DFT results

Q: What does r2SCAN meta-GGA give for PbPr₂Si₂Se₈ in No. 9?
A: The volume per atom is 27.8 Å³/atom.

Q: What does r2SCAN meta-GGA give for RbLiCdO₂ in No. 12?
A: The volume per atom is 16.2 Å³/atom.

Q: What does r2SCAN meta-GGA give for ScAuGe in No. 186?
A: The volume per atom is 18.7 Å³/atom.
Measurements on it find a volume of 18.34 Å³/atom (diffraction).

Task: estimate the r2SCAN meta-GGA result for Ca2Ta2O6F in Fd-3m.
Answer: volume per atom 12.5 Å³/atom
In the lab, Ca2Ta2O6F (Fd-3m) shows a volume of 12.86 Å³/atom (diffraction).

Task: estimate the r2SCAN meta-GGA result for RbAuO₂ in No. 63.
Answer: volume per atom 21.7 Å³/atom
Experimentally, RbAuO2 (Cmcm) has a volume of 20.89 Å³/atom (diffraction).

Q: What does r2SCAN meta-GGA give for Li₆MgH₈ in No. 225?
A: The volume per atom is 9.0 Å³/atom.

Task: estimate the r2SCAN meta-GGA result for Ru₃Al₂Ge₄ in No. 63.
Answer: volume per atom 15.1 Å³/atom

Task: estimate the r2SCAN meta-GGA result for CsK₂Au₇ in No. 65.
Answer: volume per atom 27.6 Å³/atom

Task: estimate the r2SCAN meta-GGA result for Zr₂FeCo₃ in No. 166.
Answer: volume per atom 14.3 Å³/atom

Q: What does r²SCAN+rVV10 give for ordered Ta₀.₅Nb₀.₅Te₂ in No. 1?
A: The volume per atom is 26.6 Å³/atom.

Q: What does r²SCAN+rVV10 give for CuCdGaS₃ in No. 20?
A: The volume per atom is 20.4 Å³/atom.

Q: What does r2SCAN meta-GGA give for β-bismuth arsenate?
A: The volume per atom is 12.7 Å³/atom.
When it is measured, the volume is 12.58 Å³/atom (diffraction).

Task: estimate the r2SCAN meta-GGA result for YNiO₃ (yttrium nickelate) in No. 62.
Answer: volume per atom 10.5 Å³/atom

Q: What does r2SCAN meta-GGA give for Mn₅Ga₈ in No. 160?
A: The volume per atom is 15.3 Å³/atom.

Task: estimate the r2SCAN meta-GGA result for ZrAgIn in No. 216.
Answer: volume per atom 22.6 Å³/atom

Q: What does r2SCAN meta-GGA give for ZrTa₂N in No. 129?
A: The volume per atom is 15.4 Å³/atom.

Task: estimate the r2SCAN meta-GGA result for pyroxene-type BiGaO₃.
Answer: volume per atom 13.9 Å³/atom

Q: What does r2SCAN meta-GGA give for C₆H₅N₃ in No. 14?
A: The volume per atom is 11.3 Å³/atom.

Task: estimate the r²SCAN+U result for Ti3O(PO4)3 in P21/m.
Answer: volume per atom 13.1 Å³/atom

Task: estimate the r²SCAN+rVV10 result for SrO₂ (strontium peroxide) in No. 139.
Answer: volume per atom 13.7 Å³/atom
When SrO2 (I4/mmm) is measured, the volume is 13.76 Å³/atom (diffraction).

Task: estimate the r2SCAN meta-GGA result for NaSi₂N₃ in No. 36.
Answer: volume per atom 10.5 Å³/atom
Experimentally, NaSi2N3 (Cmc21) has a volume of 10.59 Å³/atom (293 K, diffraction).

Task: estimate the r2SCAN meta-GGA result for NaBiO2 in C2/c.
Answer: volume per atom 15.5 Å³/atom
In the lab, NaBiO2 (C2/c) shows a volume of 15.60 Å³/atom (diffraction).

Q: What does r²SCAN+rVV10 give for chalcopyrite copper gallium telluride (ISPIN = 1)?
A: The volume per atom is 26.9 Å³/atom.

Q: What does r²SCAN+rVV10 give for SiSe (silicon monoselenide) in No. 62?
A: The volume per atom is 22.1 Å³/atom.

Q: What does r2SCAN meta-GGA give for double perovskite barium iron molybdate?
A: The volume per atom is 13.1 Å³/atom.
In the lab, it shows a volume of 13.13 Å³/atom (diffraction).

Task: estimate the r2SCAN meta-GGA result for Hf5ZrC4 in C2/m.
Answer: volume per atom 15.0 Å³/atom

Q: What does r2SCAN meta-GGA give for Y3RhGe2 in Pnma?
A: The volume per atom is 23.1 Å³/atom.

Q: What does r2SCAN meta-GGA give for LaNb₇O₁₂ in No. 14?
A: The volume per atom is 12.5 Å³/atom.

Task: estimate the r2SCAN meta-GGA result for Sr₆Rh₅O₁₅ in No. 155.
Answer: volume per atom 13.6 Å³/atom

Q: What does r²SCAN+U give for Ca₃V₂O₇ in No. 36?
A: The volume per atom is 11.6 Å³/atom.

Task: estimate the HSEsol result for MgCdSeS in No. 156.
Answer: volume per atom 25.1 Å³/atom

Task: estimate the r2SCAN meta-GGA result for Dy₇AlS₅ in No. 63.
Answer: volume per atom 22.6 Å³/atom